berlinite AlPO4 (P3121) / HSE06@PBE / computed smallest direct gap: 7.573 eV
Al4YScN6 (No. 8) / PET-OMat-S (machine-learned potential) / lowest optical phonon at the zone centre (negative if imaginary): 174.6 cm⁻¹
PtSnSe4 (No. 10), +1% biaxial strain parallel to (100) / r2SCAN+D3(BJ) / longest distance from Sn to its first shell of neighbours: 2.718 Å / strain normal to the (100) plane: -1.458 %
Li5AuCl6 (No. 146), +1.2% strain applied along the [0001] axis / DFT-PBE / lattice constant a: 6.806 Å / lattice constant c: 19.68 Å / density: 2.803 g/cm³ / mean distance to the nearest neighbour: 2.395 Å / shortest distance from Cl to its first shell of neighbours: 2.380 Å / longest distance from Cl to its first shell of neighbours: 2.642 Å
AlScYN3 (No. 156) / DFT-r2SCAN / static permittivity: 38.8
Cu6Sn5 (C2/c), +2% biaxial strain in the (001) plane / DFT (LDA) / density of states within about 0.4 eV of the Fermi level: 0.341 states/eV per atom
TiZr2GeO8 (No. 8), -2.4% biaxial strain parallel to (010) / DFT-r2SCAN / longest distance from Zr to its first shell of neighbours: 2.199 Å / strain normal to the (010) plane: 2.004 %
GdN (No. 225), -3% biaxial strain parallel to (001) / DFT-PBE / density of states within about 0.2 eV of the Fermi level: 0.074 states/eV per atom / spin polarisation near the Fermi level: 59.57 % / largest spin moment on one atom: 6.938 μB [experiment: GdN (Fm-3m): ordered moment 7 μB (film, 79.4 nm, for Gd, SQUID saturation magnetisation)]